formula  space group  system  functional  remark  result  experiment
NiAg$_2$Cu$_4$  R3m, #160  under 5 GPa pressure  PET-OMat-S (machine-learned potential)  -  volume 13 Å³ per atom  -
NaInSnF6  P312  -  PET-OMat-S (machine-learned potential)  -  bulk modulus 20 GPa  -
Ni$_2$Ru$_3$  Immm, #71  -  DFT-r2SCAN  -  density of states within about 0.2 eV of the Fermi level 1.311 states/eV per atom; shear modulus (Hill average) 138.6 GPa; Young's modulus (Hill average) 357.9 GPa; Poisson's ratio (Hill average) 0.291; longitudinal speed of sound in a polycrystal 6.471 km/s; transverse speed of sound in a polycrystal 3.512 km/s  -
Sr$_3$Sc$_2$ZrO$_9$  P$\bar{3}$m1, #164  -  vdW-DF-cx  -  density of states within about 0.4 eV of the Fermi level 0.726 states/eV per atom  -
tantalum carbide  Cmcm, #63  -  DFT-PBEsol  -  formation energy -0.3 eV per atom  TaC (Fm-3m): formation enthalpy = -144.7 kJ/mol (298 K)
parawollastonite-type cadmium metasilicate  -  uniaxially strained by +2% along [010], zero transverse strain  DFT-HSE06  -  calculated smallest direct gap 4.402 eV  unstrained CdSiO3 (P21/c): band gap = 5.1 eV (powder, 10 K, synchrotron UV-VUV luminescence excitation edge)
VCo$_4$Ga$_3$  Cmcm, #63  -  DFT-PBEsol  -  magnetic moment 0.3 μB per atom  -
ordered Sn$_{0.5}$Si$_{3.5}$C  Cm, #8  +1.6% equibiaxial strain in (001)  DFT-HSE06  doubtful  calculated band gap 0.4 eV  -